Simulation summary

Calculations on Ag1 As1 O2 (P21/m) with DFT-HSE06 yield an electron band mass of 0.57 m0. With DFT-PBEsol, we obtain for LuYO3 (P21/m) (remark: without LO-TO splitting) a maximum zone-center phonon frequency (no LO-TO splitting) of 632 cm^-1. Calculations on Se2 Te1 Zn3 (I-4m2) with Stillinger-Weber (force field) (remark: without LO-TO splitting) yield a maximum zone-center phonon frequency (no LO-TO splitting) of 324 cm^-1. Calculations on L10 NiPd (P4/mmm) with TM yield a cell volume per atom of 12.7 Å³ per atom. Calculations on kesterite-type CZTSe (uniaxial strain ∥ [001]: -2%) with PET-OMAD-S (machine-learned potential) yield a cell volume per atom of 22.5 Å³ per atom. When unstrained Cu2ZnSnSe4 (I-42m) is measured, the volume is 22.93 Å³/atom (diffraction). Calculations on C1 Ga1 Ti3 (Cmcm) with DFT-r2SCAN yield a maximum distance from Ti to its first-shell neighbors of 2.143 Å. With DFT-PBEsol, we obtain for F1 O4 Ru1 Sr1 (C2/m) (in the CaRuO4F lattice) (remark: without LO-TO splitting) a maximum zone-center phonon frequency (no LO-TO splitting) of 939 cm^-1. With WC, we obtain for SrCa2Ga4 (Immm) (+3.6% biaxial strain in the (001) plane) a theoretical VBM–CBM gap of 0.00 eV. With DFT-r2SCAN, we obtain for Mg5 O6 Zn1 (R32) ((0001) plane strained biaxially by +1%) a mean phonon thermal conductivity κ_ph at a temperature of 300 K of 27.12 W m⁻¹ K⁻¹, a basal-plane (⊥ c) lattice thermal conductivity at T = 300 K of 20.95 W m⁻¹ K⁻¹, a lattice contribution to the c-axis thermal conductivity at 300 K of 39.48 W m⁻¹ K⁻¹ and an orientation-averaged phonon thermal conductivity at 300 K for isotopically pure material of 27.96 W m⁻¹ K⁻¹. Calculations on B2 cobalt aluminide (Pm-3m) (under +2.4% shear between [110] and [001]) with DFT-HSE06 yield an average DOS within approximately ±0.2 eV of the Fermi level of 0.199 states/eV per atom, an average Fermi velocity of 3.574 10⁵ m/s, a strain energy E_s of 3.411 meV per atom and a shear component of the stress tensor of 4.112 GPa. With GW (G₀W₀@HSE06), we obtain for SrTeO4 (strontium tellurate) (R-3m) a theoretical smallest direct gap of 3.236 eV. With DFT-r2SCAN, we obtain for Au1 Zn1 (P-6m2) (in the AuAl lattice) an average nearest-neighbor distance ⟨d_NN⟩ of 2.658 Å and a mean Zn-site bond distance (CN = 8) of 2.694 Å. Calculations on SnGe5S2Te4 (Cm) (-1% uniaxial strain along [100]) with DFT-r2SCAN yield a cell volume per atom of 26.6 Å³ per atom. Calculations on Au1 Pd7 (Fm-3m) with DFT-PBEsol yield a min. optical phonon freq. at Γ (imag. as negative) of 91.68 cm^-1. With PET-OMat-S (machine-learned potential), we obtain for Al3 Ir1 (P2/c) a ΔE_f of -0.48 eV per atom. Calculations on Fr2Na3Br5 (C2/m) with DFT-r2SCAN (remark: doubtful) yield a hole conductivity effective mass (directional harmonic mean) of 2.927 m0. Calculations on Ag1 B2 Cu1 S2 Se2 (C2) ((010) plane strained biaxially by +0.8%) with DFT (LDA) yield a strain energy E_s of 0.797 meV per atom and a mean in-plane stress (negative in compression) of 1.001 GPa. Calculations on ordered Lu2S2Te0.5Se0.5 (C2/m) (in the Y4S4TeSe lattice) with HISS+SOC yield a theoretical smallest direct gap of 3.260 eV. With DFT-r2SCAN, we obtain for Cd3 S1 Te2 (P-3m1) a ΔE_f of -0.47 eV per atom. With DFT-HSE06, we obtain for Ag2 Ga1 Sn1 Sr1 (Imm2) an average DOS within approximately ±0.2 eV of the Fermi level of 0.413 states/eV per atom. With DFT-HSE06, we obtain for alpha-magnesium sesquicarbide ((001) plane strained biaxially by -1.2%) a theoretical smallest direct gap of 3.737 eV, a strain energy E_s of 2.400 meV per atom and a mean in-plane stress (negative in compression) of -2.493 GPa. With DFT-HSE06, we obtain for ordered In0.2Ga0.2Al0.6N (R3m) (ε_biax = +3% in the (0001) plane, all other strains zero) a theoretical VBM–CBM gap of 2.39 eV. With PET-MAD-S 1.6 (machine-learned potential), we obtain for Sc2InAl2N5 (R-3m) (-3.6% biaxial strain in the (0001) plane, other dimensions held) a strain energy E_s of 51.56 meV per atom and a mean in-plane stress (negative in compression) of -24.04 GPa. With HSE12, we obtain for PdRhCo3 (Cmmm) (remark: doubtful: the cell isn't fully relaxed) an average DOS within approximately ±0.4 eV of the Fermi level of 0.270 states/eV per atom, a near-E_F spin polarization of -23.29 % and a highest spin moment of any atom of 2.456 Bohr magnetons.